Simulation summary

[PBEsol] As3CdCsZn3 (Pmm2): volume = 24 Å³/atom
[PBEsol] Ga4Al3InAs6Sb2 (Cm): volume = 25 Å³/atom
[LDA] Ba2O6TiZr (P4/mmm): volume = 13 Å³/atom
[rVV10] CrRhTe (Cmcm), at 4 GPa: volume = 19 Å³/atom
[r²SCAN] titanium carbide (P63/mmc), at 6 GPa: volume = 11 Å³/atom; vs lab value: TiC (Fm-3m) at ambient pressure: volume = 10.13 Å³/atom (diffraction)
[r²SCAN] Al3As8Ga5 (R3m), -0.5% uniaxial strain along [11-20]: volume = 23 Å³/atom
[HSE06+D3] C14H6Mn2O6 (P-1): volume = 12 Å³/atom; vs lab value: volume = 12.14 Å³/atom (150 K, diffraction)
[PET-OMat-S (machine-learned potential)] Pd2Pt4Ge3 (Amm2), +2% uniaxial strain along [010]: volume = 16 Å³/atom
[PBEsol] N7Nb4Ti3 (R-3m): volume = 10 Å³/atom
[r²SCAN] Zn3SnHg2S6 (P1), -3.6% uniaxial strain along [100]: volume = 23 Å³/atom
[r²SCAN] In4Al2SbAs5 (P3m1): volume = 28 Å³/atom
[r2SCAN+D3(BJ)-ATM] C4HN5 (P21/c), +1.5% uniaxial strain along [100]: volume = 12 Å³/atom; vs lab value: unstrained C4HN5 (P21/c): volume = 12.72 Å³/atom (200 K, diffraction)
[PBEsol] NTiV2 (P4/nmm): volume = 11 Å³/atom
[AM05] BeAu2SiTe4 (I-42m): volume = 27 Å³/atom
[PBEsol] BaPtZnGa2 (I-4m2): volume = 21 Å³/atom
[PBEsol] NiTa3W2 (P4/mmm): volume = 16 Å³/atom
[PBEsol+D3] Cd3S4Se2Sn3 (C2/m): volume = 22 Å³/atom
[rVV10] CdPb3SSe3 (Imm2), -1% uniaxial strain along [100]: volume = 28 Å³/atom
[PBEsol] Ba2O6SbTl (Fm-3m), -4.5% biaxial strain in the (001) plane: volume = 14 Å³/atom
[HISS] B3Fe2Ni (R32) (remark: doubtful: a missing or small moment may come from starting with too little spin, or none): volume = 8 Å³/atom
[r²SCAN] diniobium carbide (P-3m1), +1% biaxial strain in the (11-20) plane: volume = 14 Å³/atom
[PET-OMat-S+D3(BJ) (machine-learned potential)] chalcopyrite ZnSiP2 (I-42d), +0.8% biaxial strain in the (001) plane: volume = 19 Å³/atom
[r²SCAN] BiK2S4Y (P2/m): volume = 27 Å³/atom
[r²SCAN] Ba2GaNi4Zn3 (P-4m2): volume = 19 Å³/atom